Calculated properties

According to HISS+SOC, a (010)-oriented film of Li₂PbO₃ (lithium metaplumbate) (around 14 Å in thickness) has a theoretical band gap E_g of 3.1 eV.

According to HSE06, a Na₂LiCoH₆(1 1 0) slab [#225] (4.9-Å-thick slab) has a film thickness (nucleus to nucleus) of 4.373 angstrom and a shortest nearest-neighbor distance of 1.504 angstrom.

According to rSCAN, GeSc2Te4 [I-4m2] has a theoretical band gap E_g of 0.4 eV.

According to HSE06, a BaCF(0 1 0) slab [#12] (10.8-Å-thick slab) has a mean nearest-neighbour (NN) spacing of 2.130 angstrom, a film thickness (nucleus to nucleus) of 8.630 angstrom and a shortest nearest-neighbor distance of 1.248 angstrom.

At the r2SCAN level, CsK3Ta3BiO12 [R-3m] shows a theoretical band gap E_g of 0.8 eV.

According to PET-OMat-S (machine-learned potential), an I-for-S substitution (site 2 of 6) in Cd₃Zn₅S₆Te₂ [#156] (1 in every 18 substituted) has a substitution energy of 1.1 eV.

According to HSE06, a Cr-for-Sb substitution in SnSb₂Te₄ [#166] (1 in every 8 substituted) has a theoretical widest gap in the density of states around E_F of 0.349 eV, a theoretical energy gap between occupied and unoccupied states of 0.349 eV, a total spin magnetic moment of the cell of 3 μ_B and a largest on-site spin moment of 3.550 μ_B.

According to r2SCAN, an In-for-Ag substitution in alpha-silver gallium oxide [#166] (1 in every 13 substituted) has a theoretical widest gap in the density of states around E_F of 1.142 eV and a theoretical energy gap between occupied and unoccupied states of 1.142 eV. When undoped AgGaO2 (R-3m) is measured, the optical gap is 2.4 eV (powder, optical onset).

According to PBEsol, InAlSe₂ [#2] has a formation energy from the elements of -0.6 eV/atom.

According to r2SCAN, a Hf₃Ge₂(1 0 1) slab [#127] (6.5-Å-thick slab) has an E_surf of 2.3 J/m2.

According to HSE06, neutral Pd on the La site (12-fold site) in La₂Pd₅Si₂ [#123] (calculated in a cell of 36 atoms) has an average DOS within approximately ±0.4 eV of the Fermi level of 0.417 states/eV per atom.

According to vdW-DF2, a Zr-for-Hf substitution in HfPd₃ [#221] (1 in every 8 substituted) (remark: doubtful: the average over energy may be far from the value at the Fermi level itself, and can even change the other way) has an average DOS within approximately ±0.4 eV of the Fermi level of 0.798 states/eV per atom.

At the LDA level, a nanosheet of TiSnPtS₆ [#8] (2-layer stack) shows an E_vac − E_CBM of 5.5 eV.

At the PBEsol level, a neutral C interstitial in ScPtZn [P31m] (27-atom cell, from the pure elements) shows a ΔE_f of 1.6 eV.

At the r2SCAN level, a CoAuIn₃(11-20) slab [#156] (9.0-Å-thick slab) shows an E_surf of 0.9 J/m2.

At the HSE06 level, neutral In on the Sc site (10-fold site) in Sc₄In₂O [#139] (vs. pure elements, 35 atoms/cell) (remark: doubtful: it includes the strain energy of another functional's geometry) shows a ΔE_f of 1.2 eV.